When EuGe2 (P-3m1) is measured, the density is 6.67 g/cm³ (hexagonal, EuGe2 type, pycnometry) and a = 4.095, c = 4.998 Å (EuGe2 type, powder X-ray diffraction). Calculations on EuGe2 (P-3m1) with DFT (PBEsol) yield a ρ_calc of 7.364 g cm⁻³, a ⟨d_NN⟩ of 2.700 Å, a lattice parameter a of 4.140 Å, a c-axis length of 4.514 Å and an avg. NN distance at the Eu site (6 neighbors) of 3.002 Å.
Calculations on 2H-VSe2 (P63/mmc) with PBE+D3(BJ) yield a ρ_calc of 6.027 g cm⁻³, a ⟨d_NN⟩ of 2.479 Å, a lattice parameter a of 3.294 Å, a c-axis length of 12.25 Å and a minimum nearest-neighbour distance for V of 2.479 Å.
Calculations on rhombohedral SbIn3O6 (R3) with DFT (PBEsol) yield a ρ_calc of 7.007 g cm⁻³, a ⟨d_NN⟩ of 2.157 Å, a lattice parameter a of 5.627 Å, a c-axis length of 14.58 Å and an avg. NN distance at the Sb site (6 neighbors) of 2.289 Å.
Calculations on cubic perovskite lead hafnate with DFT (PBE) yield a ρ_calc of 9.961 g cm⁻³, a ⟨d_NN⟩ of 2.256 Å, a lattice parameter a of 4.166 Å and an avg. NN distance at the Hf site (6 neighbors) of 2.083 Å.
Calculations on trigonal ZrSSe (P3m1) with r2SCAN+D3(BJ) yield a ρ_calc of 4.646 g cm⁻³, a ⟨d_NN⟩ of 2.604 Å, a lattice parameter a of 3.727 Å, a c-axis length of 6.010 Å and an avg. NN distance at the Zr site (6 neighbors) of 2.626 Å.
Calculations on α-cesium tin tribromide (uniaxial strain ε = -1% along [110]) with DFT (PBE) yield a ρ_calc of 3.963 g cm⁻³, a ⟨d_NN⟩ of 3.189 Å, a shortest bond length from Cs to its first coordination sphere of 4.137 Å, a maximum first-shell bond length around cesium of 4.207 Å and a ⟨ε_⊥⟩ of 0.362 %.
As measured, TiTe2 (P-3m1) has a density of 6.34 g/cm³ (hexagonal) and a = 3.777, c = 6.498 Å (diffraction structure refinement). With PBE+D3(BJ), we obtain for 1T-titanium ditelluride (P-3m1) a ρ_calc of 6.677 g cm⁻³, a ⟨d_NN⟩ of 2.748 Å, a lattice parameter a of 3.695 Å, a c-axis length of 6.374 Å and an avg. NN distance at the Ti site (6 neighbors) of 2.748 Å.
With DFT (PBE), we obtain for monoclinic AgCu3Ru2S6 (C2/m) a ρ_calc of 4.848 g cm⁻³, a ⟨d_NN⟩ of 2.221 Å, a lattice parameter a of 6.309 Å, a b of 10.98 Å, a c-axis length of 7.250 Å and a conventional unit cell angle β of 109.1 degrees.
Calculations on tetragonal Sr2TiVO6 (P4/mmm) with DFT (PBEsol) yield a ρ_calc of 5.364 g cm⁻³, a ⟨d_NN⟩ of 2.076 Å, a lattice parameter a of 3.852 Å, a c-axis length of 7.721 Å and an avg. NN distance at the Ti site (6 neighbors) of 1.938 Å.
Calculations on Li2As3 (C2/m) with DFT (PBE) yield a ρ_calc of 3.485 g cm⁻³, a ⟨d_NN⟩ of 2.483 Å, a lattice parameter a of 6.267 Å, a b of 16.27 Å, a c-axis length of 4.873 Å and a conventional unit cell angle β of 113.7 degrees.
Calculations on tetragonal ordered In0.5Ga0.5P (P4/mmm) with DFT (r2SCAN) yield a ρ_calc of 5.020 g cm⁻³, a ⟨d_NN⟩ of 2.603 Å, a lattice parameter a of 3.497 Å, a c-axis length of 6.667 Å and an avg. NN distance at the P site (9 neighbors) of 2.928 Å.
With DFT (PBEsol), we obtain for orthorhombic ScZrGa2 (Pmmm) a ρ_calc of 6.321 g cm⁻³, a ⟨d_NN⟩ of 2.905 Å, a lattice parameter a of 3.045 Å, a b of 3.926 Å, a c-axis length of 6.057 Å and an avg. NN distance at the Zr site (12 neighbors) of 2.958 Å.
Calculations on cubic TmLi2In (Fm-3m) with DFT (PBEsol) yield a ρ_calc of 6.096 g cm⁻³, a ⟨d_NN⟩ of 2.975 Å, a lattice parameter a of 6.870 Å and an avg. NN distance at the Li site (8 neighbors) of 2.975 Å.
Calculations on orthorhombic HgSbNI2 (Amm2) with rev-vdW-DF2 yield a ρ_calc of 5.969 g cm⁻³, a ⟨d_NN⟩ of 2.398 Å, a lattice parameter a of 4.042 Å, a b of 10.80 Å, a c-axis length of 7.523 Å and an avg. 1NN shell distance (Sb site) of 1.854 Å.
When ZrP (P63/mmc) is measured, the density is 5.57 g/cm³ (β, X-ray) and a = 3.684, c = 12.554 Å (powder X-ray diffraction). Calculations on hexagonal ZrP (P63/mmc) with DFT (PBEsol) yield a ρ_calc of 5.599 g cm⁻³, a ⟨d_NN⟩ of 2.595 Å, a lattice parameter a of 3.661 Å, a c-axis length of 12.49 Å and an avg. NN distance at the P site (6 neighbors) of 2.629 Å.
In experiments on LiAg2In (Fm-3m), a = 6.57 Å (290 K, X-ray powder diffraction). With DFT (PBEsol), we obtain for Heusler LiAg2In (Fm-3m) a ρ_calc of 8.146 g cm⁻³, a ⟨d_NN⟩ of 2.817 Å, a lattice parameter a of 6.505 Å and an avg. NN distance at the In site (8 neighbors) of 2.817 Å.
Calculations on orthorhombic MgZn2Se3 (Imm2) with DFT (PBEsol) yield a ρ_calc of 4.587 g cm⁻³, a ⟨d_NN⟩ of 2.462 Å, a lattice parameter a of 4.048 Å, a b of 12.18 Å, a c-axis length of 5.756 Å and an avg. NN distance at the Se site (4 neighbors) of 2.487 Å.
Calculations on monoclinic SnWS4 (P2/m) with rev-vdW-DF2 yield a ρ_calc of 5.661 g cm⁻³, a ⟨d_NN⟩ of 2.446 Å, a lattice parameter a of 5.556 Å, a b of 3.457 Å, a c-axis length of 6.587 Å and a conventional unit cell angle β of 92.72 degrees.
Calculations on orthorhombic Fe2CoPt (Amm2) with DFT (PBE) yield a ρ_calc of 11.90 g cm⁻³, a ⟨d_NN⟩ of 2.543 Å, a lattice parameter a of 7.236 Å, a b of 3.778 Å, a c-axis length of 11.20 Å and an avg. NN distance at the Pt site (12 neighbors) of 2.648 Å.
With DFT (r2SCAN), we obtain for tetragonal Pb2HfSnO6 (P4/mmm) a ρ_calc of 9.730 g cm⁻³, a ⟨d_NN⟩ of 2.211 Å, a lattice parameter a of 4.110 Å, a c-axis length of 8.158 Å and an avg. NN distance at the Hf site (6 neighbors) of 2.055 Å.
As measured, GdPt2 (Fd-3m) has a = 7.635 Å (MgCu2 type, X-ray diffraction). With DFT (PBEsol), we obtain for GdPt2 (Fd-3m) a ρ_calc of 16.48 g cm⁻³, a ⟨d_NN⟩ of 2.846 Å, a lattice parameter a of 7.613 Å and an avg. NN distance at the Pt site (6 neighbors) of 2.692 Å.
Calculations on rhombohedral CaPbPt3O8 (R3m) with DFT (PBE) yield a ρ_calc of 8.575 g cm⁻³, a ⟨d_NN⟩ of 2.099 Å, a lattice parameter a of 6.351 Å, a c-axis length of 15.97 Å and an avg. NN distance at the Pb site (6 neighbors) of 2.497 Å.
In the lab, MoN (phase not stated) shows a density of 9180 kg/m³. With DFT-LDA, we obtain for δ2-molybdenum mononitride a ρ_calc of 9.379 g cm⁻³, a ⟨d_NN⟩ of 2.144 Å, a lattice parameter a of 2.885 Å, a c-axis length of 5.401 Å and an avg. NN distance at the Mo site (6 neighbors) of 2.144 Å.
With DFT (PBEsol), we obtain for NiCu3 (Pm-3m) a ρ_calc of 9.382 g cm⁻³, a ⟨d_NN⟩ of 2.499 Å, a lattice parameter a of 3.534 Å and an avg. NN distance at the Ni site (12 neighbors) of 2.499 Å.
Experimentally, unstrained GaSb (zincblende, F-43m) has a density of 5.62 g/cm³. Calculations on GaSb (gallium antimonide) (-0.75% biaxial strain parallel to (110)) with DFT (PBE) yield a ρ_calc of 5.357 g cm⁻³, a ⟨d_NN⟩ of 2.677 Å, a shortest bond length from Ga to its first coordination sphere of 2.677 Å, a maximum first-shell bond length around gallium of 2.686 Å and an out-of-plane strain ε_⊥ for the (110) orientation of 0.424 %.
Calculations on orthorhombic NaLaZr2O6 (Pmma) (ordered Pmma structure with 67% unlike-atom pairs) with DFT (r2SCAN) yield a ρ_calc of 5.392 g cm⁻³, a ⟨d_NN⟩ of 2.158 Å, a lattice parameter a of 8.088 Å, a b of 5.807 Å and a c-axis length of 5.775 Å.
With DFT (PBEsol), we obtain for monoclinic Ga4PAs2Sb (Cm) a ρ_calc of 5.161 g cm⁻³, a ⟨d_NN⟩ of 2.424 Å, a lattice parameter a of 13.41 Å, a b of 4.044 Å, a c-axis length of 7.009 Å and a conventional unit cell angle β of 100.0 degrees.
Experiment gives CsPbI3 (Pm-3m) a = 6.289 Å (cubic perovskite). Calculations on CsPbI3 (Pm-3m) with DFT (PBEsol) yield a ρ_calc of 4.922 g cm⁻³, a ⟨d_NN⟩ of 3.379 Å, a lattice parameter a of 6.242 Å and an avg. NN distance at the I site (2 neighbors) of 3.121 Å.
With DFT (PBE), we obtain for RuNiSi2 (P21) a ρ_calc of 7.257 g cm⁻³, a ⟨d_NN⟩ of 2.389 Å, a lattice parameter a of 4.610 Å, a b of 4.650 Å, a c-axis length of 4.610 Å and a conventional unit cell angle β of 90.05 degrees.
Calculations on tetragonal Ba2TiSnO6 (P4/mmm) with DFT (PBEsol) yield a ρ_calc of 6.708 g cm⁻³ and a ⟨d_NN⟩ of 2.163 Å.
With DFT (PBE), we obtain for rhombohedral CaAg4Sb2 (R-3m) a ρ_calc of 7.471 g cm⁻³, a ⟨d_NN⟩ of 2.896 Å, a lattice parameter a of 4.756 Å, a c-axis length of 24.34 Å and an avg. NN distance at the Sb site (10 neighbors) of 3.082 Å.
Calculations on trigonal ZrSiC2 (P3m1) (ordered P3m1 structure with 25% unlike-atom pairs) with DFT (PBEsol) yield a ρ_calc of 4.515 g cm⁻³, a ⟨d_NN⟩ of 1.979 Å, a lattice parameter a of 3.322 Å and a c-axis length of 22.06 Å.